First-principles data

* Al2ScN3 (P3m1), +4.5% uniaxial strain along [1-100]: DFT-r2SCAN static dielectric constant 10.6
* trigonal YScGaN3 (No. 156), under biaxial strain of -1.2% in the (0001) plane: DFT-PBEsol static dielectric constant 47.1
* rock-salt lithium hydride, +1% uniaxial deformation along [111]: DFT (LDA) static dielectric constant 14.3; vs lab value: unstrained LiH (Fm-3m): static permittivity = 13.2 (298 K, 6Li isotope)
* tetragonal Al3PAs2 (No. 119): DFT (LDA) static dielectric constant 11.1
* α-hexaboron monoxide, -0.8% uniaxial deformation along [1-100]: DFT-PBEsol static dielectric constant 6.4
* cubic diamond (carbon): r2SCAN+D3(BJ) static dielectric constant 5.8; vs lab value: static permittivity = 5.58 (diamond, 300 K, 0 to 3 kHz)
* rhombohedral Mg2TiGeO6 (No. 146): DFT-PBEsol static dielectric constant 15.2
* orthorhombic zirconium(IV) silicate (ZrSiO4) (No. 65), same cell size and shape as ZrGeO4: DFT-PBEsol (remark: doubtful) static dielectric constant 124.0; vs lab value: unstrained ZrSiO4 (zircon, I41/amd): static permittivity = 12 (293 K)
* tetragonal lead(II) titanate, -3.6% (001) biaxial strain, out-of-plane dimension fixed: DFT-PBEsol (remark: doubtful) static dielectric constant 54.8; vs lab value: unstrained PbTiO3 (perovskite, P4mm): static permittivity = 200 (approximate value)
* Ga2AlP2As (P3m1): DFT-PBE (remark: doubtful) static dielectric constant 12.7
* trigonal Hf2GeO6 (No. 164): DFT-PBEsol static dielectric constant 47.9
* β-trisilicon tetranitride, under biaxial strain of -2.4% in the (0001) plane: DFT-PBEsol static dielectric constant 8.3; vs lab value: unstrained Si3N4 (β, P63/m): static permittivity = 7.9 (ceramic, 298 K)
* rhombohedral KYS2 (No. 166): DFT-PBE static dielectric constant 12.4
* cubic zinc monosulfide, [001], [110] shear strain component = +2.4%: DFT-PBEsol static dielectric constant 9.0; vs lab value: unstrained ZnS (F-43m): static permittivity = 8.9 (300 K, oscillator fit to infrared reflectivity)
* PbZnSSe (R3m): DFT-PBEsol static dielectric constant 11.6
* monoclinic ThCN (No. 12): DFT-PBEsol static dielectric constant 19.8
* Y2ScInN4 (C2/m): DFT-PBE static dielectric constant 54.8
* B3P2As (Cmc21): DFT-PBEsol (remark: doubtful) static dielectric constant 9.6
* spinel Y2CdS4 (No. 227), at p = 0.5 GPa: r2SCAN+D3(BJ)-ATM static dielectric constant 12.7
* cubic barium zirconium oxide (No. 221), under biaxial strain of -0.75% in the (001) plane: DFT (LDA) static dielectric constant 54.9; vs lab value: unstrained BaZrO3 (cubic perovskite, Pm-3m): static permittivity = 43
* tetragonal SiSnO4 (No. 115): DFT-PBEsol static dielectric constant 31.7
* monoclinic Sc2GeSiO7 (No. 8): DFT-PBEsol static dielectric constant 11.6
* HInO2 (Pmn21): DFT-PBEsol static dielectric constant 12.1
* rhombohedral CdSnF6 (No. 148), +4.5% (0001) biaxial strain, out-of-plane dimension fixed: DFT-PBE static dielectric constant 5.6
* trigonal YAlN2 (No. 156): DFT-PBEsol static dielectric constant 12.4
* rhombohedral CoAlO3 (No. 148), at p = 6 GPa: DFT-PBEsol (remark: doubtful) static dielectric constant 12.1
* tetragonal sodium tetrathiophosphate (Na3PS4) (No. 114): DFT (LDA) static dielectric constant 9.7
* trigonal molybdenum sulfoselenide (MoSeS) (No. 164): PBE+D3(BJ) static dielectric constant 13.9
* rhombohedral Li4NCl (No. 166), under biaxial strain of -3% in the (0001) plane: DFT-PBEsol static dielectric constant 8.8
* tetragonal hafnium zirconate (HfZrO4) (No. 115), under biaxial strain of -1.6% in the (001) plane: DFT-PBEsol static dielectric constant 38.5; vs lab value: Hf0.5Zr0.5O2 (alloy, Pca21): static permittivity = 33.66 (at 100 kHz, 12 nm ALD ferroelectric film between TiN electrodes, annealed at 500 °C, from butterfly-shaped voltage sweep, capacitance-voltage)
* Sr3CdF8 (Pm-3m), on the lattice of Ca3CdF8: DFT-PBE static dielectric constant 5.9
* rhombohedral NaLiTa2O6 (No. 146): DFT-PBEsol static dielectric constant 48.5